crystal	symmetry	system	method	remark	result	experiment
Ca2SrN2	P-3m1, #164	-	LDA	doubtful: it includes the strain energy of another functional's geometry	energy of formation -0.93 eV per atom	-
monoclinic WZnO4	-	uniaxial strain ε = +1.2% along [001]	r²SCAN	-	energy relative to the unstrained cell 1.038 meV/atom; uniaxial stress, positive in tension 2.534 GPa	-
BaAl2O4	P6322	+5.4% shear strain between [1-100] and [0001]	r²SCAN	-	energy relative to the unstrained cell 4.260 meV/atom; shear stress 1.819 GPa	-
SnGe2S6	C2/c, #15	-	MACE-MPA-0+D3(BJ) (machine-learned potential)	-	energy of formation -0.40 eV per atom	-
delafossite AgAlO2	R-3m	-	r²SCAN	-	energy relative to the P63/mmc structure -0.02 meV/atom	-
AlTe	R3m	at 2 GPa	r²SCAN+D3(BJ)	-	lattice constant a 4.022 Å; lattice constant c 25.00 Å; density 4.396 g/cm³; mean distance to the nearest neighbour 2.588 Å; shortest distance from Al to its first shell of neighbours 2.529 Å; longest distance from Al to its first shell of neighbours 2.647 Å	-
NbWTa2Si4	Pmm2	-	HSE	-	density of states within about 0.2 eV of the Fermi level 0.341 states/eV per atom	-
Li2HgGeS2Te2	Fmm2	-	HSE	-	volume 26.0 Å³ per atom	-
LuSrSb	I4/mmm, #139	-	r²SCAN	without LO-TO splitting	top optical phonon 129 cm⁻¹	-
YLa3O6	Cm, #8	-	r²SCAN	-	static permittivity 25.2	-
V2SiMoC4	P3m1, #156	-	GGA-PBEsol	-	density of states within about 0.2 eV of the Fermi level 0.525 states/eV per atom	-
antiperovskite Ca3NBi	-	-	GGA-PBEsol	-	volume 22.7 Å³ per atom	volume 23.36 Å³/atom (diffraction)
MoVTiTe6	Cm, #8	-	r²SCAN+rVV10	-	density 6.803 g/cm³; mean distance to the nearest neighbour 2.665 Å; lattice constant a 17.34 Å; lattice constant b 3.612 Å; lattice constant c 8.024 Å; β of the conventional cell 111.1 °	-
Al3P2As	Imm2, #44	(001) in-plane biaxial strain of +1.6%	GFN1-xTB (tight binding)	-	energy relative to the unstrained cell 3.130 meV/atom; mean in-plane stress, positive in tension 1.431 GPa	-
PdPtSe4	P2_1/c, #14	(001) in-plane biaxial strain of +1.5%	r²SCAN+rVV10	-	longest distance from Pd to its first shell of neighbours 2.467 Å; strain normal to the (001) plane -2.217 %	-
MgCd5S6	Cm	-1.2% biaxial strain in the (010) plane	r²SCAN	-	lattice constant a 7.067 Å; lattice constant b 12.54 Å; lattice constant c 7.067 Å; density 4.379 g/cm³; mean distance to the nearest neighbour 2.494 Å; shortest distance from Cd to its first shell of neighbours 2.527 Å	-
Mg6PbO8	Fm-3m	-	r²SCAN	without LO-TO splitting	top optical phonon 601 cm⁻¹	-
PbBeGe2P4	I-4, #82	same cell size and shape as BeCdGe2P4	GGA-PBEsol	without LO-TO splitting	top optical phonon 567 cm⁻¹	-
AgK2F5	P4/mmm, #123	-	GGA-PBEsol	-	volume 18.1 Å³ per atom	-
CdPb4STe4	R-3m, #166	-	vdW-DF	doubtful: it includes the strain energy of another functional's geometry	energy of formation -0.42 eV per atom	-
B5N3As2	Amm2	-	r²SCAN	-	volume 10.9 Å³ per atom	-
Ag2CdGeTe4	I-42m	-	PET-OMAD-S+D3(BJ) (machine-learned potential)	-	elastic constant C44 22.31 GPa; Poisson's ratio (Hill average) 0.362; longitudinal speed of sound in a polycrystal 3.354 km/s; transverse speed of sound in a polycrystal 1.562 km/s; elastic Debye temperature 168.1 K	-
Sc4PAsBi2	P2/m	-	GGA-PBEsol	-	volume 22.3 Å³ per atom	-
Sb2Te5	Fdd2, #43	-	optPBE-vdW	doubtful: it relaxed to a cell whose proportions differ from the given one's by over 8%	mean electron mass 0.34 electron masses	-
ordered Cd0.25Hg0.25Zn0.5Se	I-4, #82	-	r²SCAN	without LO-TO splitting	top optical phonon 215 cm⁻¹	-
GaAg3Ba	I4mm, #107	-	GGA-PBEsol	-	volume 23.2 Å³ per atom	-
CsH2N	Cm, #8	(100) in-plane biaxial strain of -1%	HSE	-	calculated band gap 3.08 eV	-
La2MgGeO6	C2/m, #12	-	MS1	-	volume 11.8 Å³ per atom	-
Pb2CsFrF6	Fm-3m, #225	(111) in-plane biaxial strain of -0.8%	HSE	-	volume 23.1 Å³ per atom	-
GaRuZn	Pmmm, #47	same cell size and shape as MgRuGa	LAK	-	density of states within about 0.2 eV of the Fermi level 0.550 states/eV per atom; mean Fermi velocity 5.241 10⁵ m/s	-
BaSrHgAs2	Cmc21	-	r²SCAN	-	energy of formation -1.10 eV per atom	-
ZnAg2SiS3Se	Cm, #8	-	LDA	-	mean electron mass 0.16 electron masses	-